* LiZrRhSi in F$\bar{4}$3m: HSEsol bulk elastic modulus 169 GPa
* TiCo$_2$Sn in P4/mmm, +1% (001) biaxial strain, out-of-plane dimension fixed: PBEsol+DMFT calculated bandgap energy 0.00 eV
* LiTiPb$_2$O$_6$ in R3, [1$\bar{1}$00] axis strained uniaxially by +1.5%: r²SCAN lattice constant a 5.504 Å, lattice constant c 14.65 Å, density 7.404 g/cm³, avg. NN distance r$_{NN}$ 2.023 Å, minimum distance from Pb to its nearest neighbors 2.138 Å, distance from Pb to its farthest first-shell neighbor 2.369 Å
* HfTi$_5$C$_4$ in P3m1, under 12 GPa: HSE06 calculated bandgap energy 0.00 eV
* LaCuV2O7Cl in P4/mmm: PBEsol magnetic moment 0.03 μB/atom
* Sn$_3$Ge$_2$Si in P3m1, ε$_{biax}$ = +0.75% in the (0001) plane: r²SCAN lattice constant a 4.330 Å, lattice constant c 21.21 Å, density 5.106 g/cm³, avg. NN distance r$_{NN}$ 2.604 Å, minimum distance from Ge to its nearest neighbors 2.404 Å, distance from Ge to its farthest first-shell neighbor 2.668 Å
* MnFeAl in I4mm: SevenNet-l3i5 (machine-learned potential) (remark: doubtful: it relaxed to a cell whose proportions differ from the given one's by over 8%) bulk elastic modulus 117 GPa
* Sr$_3$V$_2$O$_8$ in C2: SOGGA11 (remark: doubtful) direction-averaged hole mass m$_h$ (harmonic mean) 2.971 m0
* Sr$_4$PbSnS$_6$ in C2/m: LDA calculated E$_g$ (direct) 1.765 eV
* C$_{24}$H$_{16}$ in P2$_1$, under 8 GPa: HISS average electron effective mass 1.02 m0
* alpha-oxygen (O), input structure in space group C2/c: PBEsol+SOC magnetic moment 1.00 μB/atom
* hexagonal Mg$_2$Ni in P6$_2$22: EAM (force field) (remark: doubtful: it relaxed to a cell whose proportions differ from the given one's by over 8%) cell volume per atom 19.2 Å3/atom [experiment: volume = 17.25 Å³/atom (diffraction)]
* SnO$_2$ in I4/m: rigid-ion Morse (force field) cell volume per atom 15.1 Å3/atom [experiment: SnO2 (P42/mnm): volume = 11.92 Å³/atom (diffraction)]
* NiAs-type PtSn in P6$_3$/mmc: HSE06 DOS within ~0.2 eV of E$_F$ 0.302 states/eV per atom, ⟨v$_F$⟩ 12.17 10⁵ m/s
* MnBGe in P21/m: r2SCAN+rVV10 (remark: doubtful: it includes the strain energy of another functional's geometry) formation energy 0.01 eV/atom
* Li$_2$Ba$_2$SbBi in P$\bar{6}$m2: PET-MAD-S 1.6 (machine-learned potential) lowest ω$_{opt}$(Γ) (< 0 if imaginary) 62.13 cm-1